Simulation summary

crystal  symmetry  theory  result  observed
PrCrO3  R-3c  PBEsol+SOC  density of states within about 0.2 eV of the Fermi energy 1.542 states/eV per atom; maximum local spin moment 2.650 Bohr magnetons; max. abs. orbital moment on a single atom 1.417 Bohr magnetons  PrCrO3 (orthorhombic perovskite, Pnma): ordered moment 2.34 μB (for Cr, 10 K, neutron powder diffraction)
2H-GaSb  -  PET-OMAD-S (machine-learned potential)  volume 28.5 Å³/atom  -